First-principles data

Fe$_{3}$InAl$_{2}$ (P4/mmm) by r²SCAN (remark: doubtful) -> C$_{44}$ 82.91 GPa, Poisson's ratio (Voigt–Reuss–Hill average) 0.242, longitudinal acoustic velocity (polycrystalline average) 5.866 km s⁻¹, speed of sound (shear waves, polycrystal) 3.420 km s⁻¹, Debye temperature (elastic) 472.0 K
InGa2AlAs4 (Amm2) by r²SCAN+D3(BJ)-ATM -> formation energy per atom -0.4 eV/atom
Ta$_{3}$W$_{4}$Ti (Pmm2) by EAM (force field) -> min. optical phonon freq. at Γ (imag. as negative) 85.46 cm⁻¹
InAl$_{2}$BAs$_{4}$ (P3m1) by PBEsol -> mean atomic volume 22 Å³/atom
Ir$_{2}$Cu$_{2}$Pd (C2/m) by OFR2 -> mean atomic volume 13 Å³/atom
CsCl-type iron monosilicide, (110) plane strained biaxially by -2% by r²SCAN -> density 7.040 g/cm3, ⟨d$_{NN}$⟩ 2.314 angstrom, shortest bond length from Fe to its first coordination sphere 2.314 angstrom, first-shell Fe bond distance (max.) 2.373 angstrom, perpendicular strain ε$_{⊥}$ along the (110) normal 1.712 %; vs measured: unstrained FeSi (P213): density 6.1 g/cm³ (300 K)
CdLuAsS (R3m) by PBEsol -> mean atomic volume 28 Å³/atom
Nb$_{3}$W$_{2}$V (P4/mmm) by r²SCAN -> mean atomic volume 16 Å³/atom
Be3CdSeTe3 (R3m) by GFN1-xTB (tight binding) -> min. optical phonon freq. at Γ (imag. as negative) 36.45 cm⁻¹
A15 Nb3Si (Pm-3n), -0.5% uniaxial strain along [110] by LDA -> mean density of states in a window of roughly ±0.2 eV centred on E$_{F}$ 1.283 states/eV per atom, strain energy per atom 0.253 meV atom⁻¹, uniaxial stress (tension positive) -1.109 GPa
La$_{2}$AgSi (Fm$\bar{3}$m) by HSE06 -> theoretical E$_{gap}$ 0.0 eV
CaPtNiSi2 (I-4m2) by optPBE-vdW -> mean atomic volume 17 Å³/atom
CsKBe2Br6 (Cm) by MS1 -> mean atomic volume 35 Å³/atom
Fr$_{2}$Rb$_{2}$CuAg$_{3}$Te$_{4}$ (Cm) by HSE06 -> density 5.751 g/cm3, ⟨d$_{NN}$⟩ 3.107 angstrom, unit-cell parameter a 23.66 angstrom, unit cell dimension b 4.768 angstrom, c 8.272 angstrom, lattice angle β of the conventional cell 110.4 °
Ta$_{3}$S$_{2}$ (I4/mmm) by r²SCAN+rVV10+SOC -> mean atomic volume 17 Å³/atom; vs measured: Ta3S2 (Aem2): volume 18.05 Å³/atom (diffraction)
Ti$_{6}$PtAl$_{2}$ (P$\bar{6}$2m) by PET-OMAD-S (machine-learned potential) -> Hill shear modulus 58.59 GPa, modulus of elasticity (Hill average) 150.1 GPa, C$_{11}$ 204.8 GPa, C$_{12}$ 85.78 GPa, C$_{13}$ 78.73 GPa, C$_{33}$ 146.5 GPa
Ir$_{2}$CuZn (C2/m) by r²SCAN -> mean density of states in a window of roughly ±0.2 eV centred on E$_{F}$ 0.838 states/eV per atom, mean Fermi velocity ⟨v$_{F}$⟩ 3.486 10⁵ m/s
Be2Zn4S5Se (P3m1) by MACE-MPA-0 (machine-learned potential) -> mean atomic volume 19 Å³/atom
NaAgFeBr$_{4}$ (P2/m) by SevenNet-0 (machine-learned potential) -> highest phonon frequency at q = 0 for the cell used in the calculation 179.0 cm⁻¹, enthalpy of mixing ΔH$_{mix}$ from the Cmmm end members Ag$_{2}$FeBr$_{4}$ and Na$_{2}$FeBr$_{4}$ 2.896 meV atom⁻¹
monoclinic Fe1 Pt2 Zr1 (C2/m) by HSE06 -> theoretical E$_{gap}$ 0.0 eV
lanthanum indium oxide (P6$_{3}$/mmc), ε_[11$\bar{2}$0] = -3%, uniaxial by MACE-MPA-0+D3(BJ) (machine-learned potential) -> strain energy per atom 5.566 meV atom⁻¹, uniaxial stress (tension positive) -3.730 GPa
In$_{2}$Al$_{3}$As$_{4}$P (R3m) by PET-OMAD-S (machine-learned potential) -> min. optical phonon freq. at Γ (imag. as negative) 33.77 cm⁻¹, average κ$_{L}$ at 300 K 15.72 W/(m·K), lattice thermal conductivity perpendicular to the c axis at 300 K 18.89 W/(m·K), phonon thermal conductivity along the c-axis at 300 K 9.396 W/(m·K), direction-averaged lattice contribution to the thermal conductivity at 300 K with every element isotopically pure 15.74 W/(m·K)
Cs2Sn2Cl5I (Amm2), -1% biaxial strain in the (001) plane by WC -> theoretical minimum direct energy gap 1.262 eV
Al$_{5}$P$_{2}$As$_{2}$Sb (I$\bar{4}$m2) by TASK -> effective mass of electrons 0.36 m0